Within DFT (r2SCAN), Hf7Ti2Tl6 [P-3c1] is found to have a volume of 23.4 Å³ per atom. Sm2O2(CO3) [C2/c] was studied in DFT (r2SCAN), where its density equals 6.28 g/cm3 and its energy relative to competing phases equals -75 meV/atom. Fe5Si3 [Cmmm] was studied in DFT (r2SCAN), where its volume equals 10.4 Å³ per atom. In experiments on Fe5Si3 (P63/mcm), the volume is 11.58 Å³/atom (diffraction). Ni2ZnSi3(11-20) surface [R3m, no. 160] (nonmagnetic calculation) was studied in DFT (r2SCAN), where its work function Φ equals 4.76 eV. CrNbO4 [Pbcn] was studied in r²SCANh, where its magnetic moment equals 0.00 μB/atom. ZnIn2S4 [P2_1/m, no. 11] was studied in r²SCAN+rVV10, where its density equals 4.39 g/cm3, its energy relative to competing phases equals 13 meV/atom and its cohesive energy equals 3.58 eV atom⁻¹. As measured, ZnIn2S4 ((III)a layered polytype, R3m) has a density of 4.42 g/cm³. NiNb3F18 [P-3c1, no. 165] was studied in r²SCAN+rVV10, where its heat of formation equals -3.09 eV atom⁻¹. The (011) surface of KSnCl3 [Pna21] was studied in r²SCAN+rVV10, where its surface energy equals 0.21 J m⁻².